{"formula": "AlGaP2", "sg": "R3m", "xc": "GGA-PBEsol", "remark": "without LO-TO splitting", "top zone-centre optical mode [cm-1]": 437}
{"formula": "SnZnCr4C2", "sg": "P-6m2", "xc": "SevenNet-l3i5 (machine-learned potential)", "remark": "without LO-TO splitting", "top zone-centre optical mode [cm-1]": 659}
{"formula": "ZB GaAs", "xc": "r²SCAN", "remark": "without LO-TO splitting", "top zone-centre optical mode [cm-1]": 270, "experiment": "highest zone-centre phonon = 269 cm⁻¹ (far-infrared ellipsometry)"}
{"formula": "GeSnO2", "sg": "P4mm", "case": "pressurized to 2 GPa", "xc": "r2SCAN+rVV10", "remark": "without LO-TO splitting", "top zone-centre optical mode [cm-1]": 515}